Calculated properties

Compound & Symmetry & Case & Functional & Result & experiment \\
\hline
tetragonal TiAl₂ & I4/mmm, no. 139 & - & r2SCAN & average volume per atom 16.0 Å³/atom & TiAl2 (Cmmm): volume = 16.09 Å³/atom (diffraction) \\
tetragonal iridium oxide & P4₂/mnm, no. 136 & - & SevenNet-l3i5 (machine-learned potential) & average volume per atom 11.0 Å³/atom & volume = 10.68 Å³/atom (diffraction) \\
cubic Ti₃BPb & Pm-3m, no. 221 & at the lattice parameters of Sc₃BPb & LDA & net magnetic moment μ 0.00 μB/atom & - \\
tetragonal diplatinum silicide & - & +2.25% strain along [100], no Poisson relaxation & PBEsol & electron-phonon resistivity at 300 K 4.7 μΩ-cm & Pt2Si (I4/mmm): resistivity = 35.2 μΩ cm (film, 295 K, four-point probe) \\
tetragonal Nb₂HfCN₂ & I4/mmm, no. 139 & - & MACE-MPA-0 (machine-learned potential) & ΔH_f -1.01 eV per atom & - \\
layered LiRhO2 & R-3m & - & PBE & hole eff. mass (directional harmonic avg.) 3.329 m_e & - \\
wurtzite AlP & P63mc & - & PBEsol & Debye temperature Θ_D from the average sound velocity 526.5 K & AlP (F-43m): Debye temperature = 687 K (300 K) \\
beta-tin & - & - & PBEsol & average volume per atom 26.9 Å³/atom & volume = 27.05 Å³/atom (diffraction) \\
tetragonal Ti₂NbAl₅ & P4/mmm, no. 123 & - & PBEsol & ΔH_f -0.39 eV per atom & - \\
hexagonal NaNbO₂ & P6₃/mmc, no. 194 & - & PET-MAD-S 1.6 (machine-learned potential) & κ_l,avg (300 K) 28.88 W/m·K; 300 K lattice thermal conductivity (LTC) transverse to the c axis 38.39 W/m·K; c-axis lattice thermal conductivity at 300 K 9.857 W/m·K; isotropic average of the lattice thermal conductivity tensor at 300 K in the absence of isotopic disorder 28.90 W/m·K & - \\
cubic B₄As₃N & P-43m, no. 215 & - & PET-OMAD-S (machine-learned potential) & B_0 173 GPa & - \\
fluorite-type PtGa₂ & Fm-3m, no. 225 & (110) plane strained biaxially by -3% & PBEsol & average volume per atom 16.9 Å³/atom & unstrained PtGa2 (Fm-3m): volume = 17.21 Å³/atom (diffraction) \\
Mg3Sb2 & P-3m1 & +1.5% biaxial strain in the (0001) plane & r2SCAN & lattice strain Δd/d_0 of the (0001) planes -0.755 % & - \\
antifluorite Rb2Se & Fm-3m & +1.2% biaxial strain in the (001) plane & r2SCAN & strain energy 1.026 meV atom⁻¹; ⟨σ_∥⟩ (tension positive) 0.328 GPa & - \\
rhombohedral LiScS₂ & R-3m, no. 166 & uniaxial strain ε = +0.75% along [1-100] & PBEsol & polycrystalline longitudinal sound velocity 6.329 km s⁻¹; aggregate shear-wave velocity V_S 3.773 km s⁻¹; Debye temperature Θ_D from the average sound velocity 480.6 K & - \\
trigonal Hf₂TaC₂N & P-3m1, no. 164 & - & r2SCAN & electronic DOS in a window of about ±0.2 eV centered on the Fermi energy 0.225 states/eV per atom; Voigt–Reuss–Hill shear modulus 200.2 GPa; VRH-averaged elastic modulus E 485.9 GPa; c11 537.7 GPa; c12 138.2 GPa; c13 167.3 GPa & - \\
hexagonal MoSb & P-6m2, no. 187 & - & PBE & ΔH_f 0.34 eV per atom & - \\
tetragonal TiTaCN & P4/mmm, no. 123 & - & r2SCAN & ρλ perpendicular to the c-axis 7.094 10⁻¹⁶ Ω m²; ρλ product along [001] 6.880 10⁻¹⁶ Ω m² & - \\
tetragonal ruthenium dioxide & P4₂/mnm, no. 136 & - & PBEsol & lowest optical phonon frequency at Γ (imaginary shown as negative) 180.0 1/cm; phonon-limited in-plane resistivity ρ_ab at 300 K 39.16 μΩ-cm; phonon-limited resistivity along the c axis at 300 K 40.52 μΩ-cm; EPC constant λ 0.928; electron mean free path at 300 K 4.366 nm & resistivity = 50 μΩ cm, resistivity = 36 μΩ cm (along c, 295 K, AC four-probe) \\
HgBr2 & R-3m & on the lattice of CdBr2 & r2SCAN+D3(BJ) & calculated band gap 2.00 eV & unstrained HgBr2 (Cmc21): band gap = 3.6 eV \\
trigonal Zr₂TiN₃ & P-3m1, no. 164 & - & PBEsol & ΔH_f -1.89 eV per atom & - \\
rock-salt sodium bromide & Fm-3m, no. 225 & (110) plane strained biaxially by -1.5% & LDA & calculated direct band gap 3.854 eV & unstrained NaBr (Fm-3m): band gap = 7.7 eV (single crystal) \\
IrAg & P-6m2 & on the lattice of IrCu & PBEsol & avg. NN distance r_NN 2.627 Å; Ag-site bond length averaged over the 12 nearest neighbours 2.640 Å & - \\
CaCuP & P63/mmc & - & PET-MAD-S 1.6 (machine-learned potential) & average volume per atom 18.3 Å³/atom & - \\
rhombohedral LiYS₂ & R-3m, no. 166 & - & PET-OMAD-S (machine-learned potential) & Voigt–Reuss–Hill shear modulus 31.04 GPa; VRH-averaged elastic modulus E 77.45 GPa; highest Γ-point phonon frequency of the simulation cell 303.8 1/cm; Poisson's ratio (Voigt–Reuss–Hill average) 0.248; polycrystalline longitudinal sound velocity 5.225 km s⁻¹; aggregate shear-wave velocity V_S 3.026 km s⁻¹ & - \\
hcp yttrium & - & P = 4.5 GPa & BLYP & ρλ perpendicular to the c-axis 12.16 10⁻¹⁶ Ω m²; ρλ product along [001] 5.418 10⁻¹⁶ Ω m² & - \\
cubic Hg₄Se₃S & P-43m, no. 215 & - & PBE & average volume per atom 29.6 Å³/atom & - \\
cubic B₄SbP₃ & P-43m, no. 215 & - & PBEsol & electron band mass 0.29 m_e & - \\
rhombohedral carbon & R-3m, no. 166 & P = 3 GPa & rev-vdW-DF2 & c11 1073 GPa; c12 234.7 GPa; c13 -4.69 GPa; c33 73.12 GPa & - \\
cubic Laves phase SrIr₂ & - & - & rVV10 & electronic DOS in a window of about ±0.2 eV centered on the Fermi energy 1.002 states/eV per atom & - \\
rock-salt LuS & Fm-3m & +0.75% biaxial strain in the (001) plane & r2SCAN & average volume per atom 19.5 Å³/atom & unstrained LuS (Fm-3m): volume = 18.82 Å³/atom (diffraction) \\
orthorhombic platinum silicide & Pnma, no. 62 & - & PBEsol & Debye temperature Θ_D from the average sound velocity 339.6 K & - \\